DFT-HSE06 predicts that wurtzite AlN co-doped with Zn (12.5% of cation sites) and Sn (12.5% of cation sites) (σ = 0, single SQS configuration, Al36Zn6Sn6N48) (remark: not checked against measurements) has an a of 3.174 Å and a c of 5.092 Å. r2SCAN+rVV10 gives perovskite SrTiO3 with 1 Ba for Sr in 4 formula units ((110) film clamped to the lattice of SrRuO3, space group Pm, pseudocubic axes a ≤ b) (remark: not checked against measurements; functionals give different space groups; for one orientation of the dopants) a lattice constant a of 3.923 Å, a length of lattice vector b of 3.923 Å, a lattice constant c of 3.910 Å, a volume per formula unit of 60.17 Å3, a mean bridging-anion bond angle between neighbouring octahedra of 175.6 degrees and a largest deviation of α, β or γ from 90° of 0.4 degrees. DFT-r2SCAN gives the zinc-blende phase of Al0.75Sc0.25N in which magnesium substitutes for 4.17% of the cations and oxygen for 4.17% of the anions (σ = 0, single SQS configuration, Al34Sc12Mg2N46O2) (remark: not checked against measurements) an a of 4.505 Å. DFT-r2SCAN gives wurtzite-type ZnO with calcium substituted on 50% of the cation sites (σ = 0, single SQS configuration, Zn24Ca24O48) (remark: not checked against measurements) an a of 3.609 Å and a c of 4.991 Å. DFT-HSE06 gives wurtzite-type AlN with lutetium substituted on 8.33% of the cation sites (σ = 0, single SQS configuration, Al44Lu4N48) (remark: not checked against measurements) an a of 3.160 Å and a c of 5.006 Å. DFT (LDA) predicts that Gd,Ta-codoped polar orthorhombic ZrO2 (Pca2₁) with 12.5% Gd and 12.5% Ta on the cation sites (σ = 0, single SQS configuration, Zr24Gd4Ta4O64) (remark: not checked against measurements) has an a of 5.226 Å, a unit-cell dimension along the b axis of 5.041 Å and a c of 5.057 Å. DFT-r2SCAN predicts that tetragonal intermetallic ScAg4 [I4/m] has a lattice constant a of 6.604 Å and a lattice constant c of 4.069 Å. As measured, it has a = 6.574, c = 4.069 Å (diffraction). DFT-PBEsol predicts that polar orthorhombic (Pca21) ZrO2 with Ti on 12.5% of the cation sites ((111) film at +2% biaxial strain, one quasi-random Zr28Ti4O64 cell) (remark: not checked against measurements) has an a of 5.316 Å, a unit-cell dimension along the b axis of 5.038 Å and a c of 5.069 Å. DFT (LDA) predicts that wurtzite AlN with As on 8.33% of the anion sites (stress-free, Al48N44As4 cell) (remark: not checked against measurements) has an a of 3.158 Å and a c of 5.054 Å. r2SCAN+rVV10 predicts that wurtzite-type GaN with yttrium substituted on 33.3% of the cation sites ((0001) film, +3% biaxial strain, one Ga32Y16N48 SQS) (remark: not checked against measurements) has an a of 3.499 Å and a c of 5.131 Å. DFT-r2SCAN predicts that cubic intermetallic Zr3Au2Al [Fd-3m] has a lattice constant a of 12.363 Å. Measurements on Zr3Au2Al (Fd-3m) find a = 12.27 Å (Ti2Ni type, sample almost single phase, X-ray powder diffraction). DFT-r2SCAN predicts that compositionally disordered face-centered cubic Ag0.833Zn0.167 has an a of 4.064 Å, an Ag-Ag bond length (average) of 2.887 Å, an average silver-zinc bond length of 2.840 Å and a Zn-Zn bond length (average) of 2.895 Å. DFT-r2SCAN gives tetragonal intermetallic Au2Be [I4/mmm] a lattice constant a of 2.896 Å and a lattice constant c of 10.266 Å. r2SCAN+rVV10 gives wurtzite-type GaN with erbium substituted on 50% of the cation sites (σ = 0, single SQS configuration, Ga24Er24N48) (remark: not checked against measurements) an a of 3.523 Å and a c of 5.228 Å. DFT-r2SCAN gives hexagonal cesium oxide Cs7O [P-6m2] a lattice constant a of 16.641 Å and a lattice constant c of 9.404 Å. Measurements on it find a = 16.309, c = 9.154 Å (single crystal, 223 K, X-ray diffraction). DFT-r2SCAN predicts that planar-constrained hexagonal h-Ga0.75Sc0.25N with 2.08% of the cations replaced by Y (σ = 0, single SQS configuration, Ga35Sc12YN48) (remark: not checked against measurements) has an a of 3.433 Å and a c of 4.601 Å.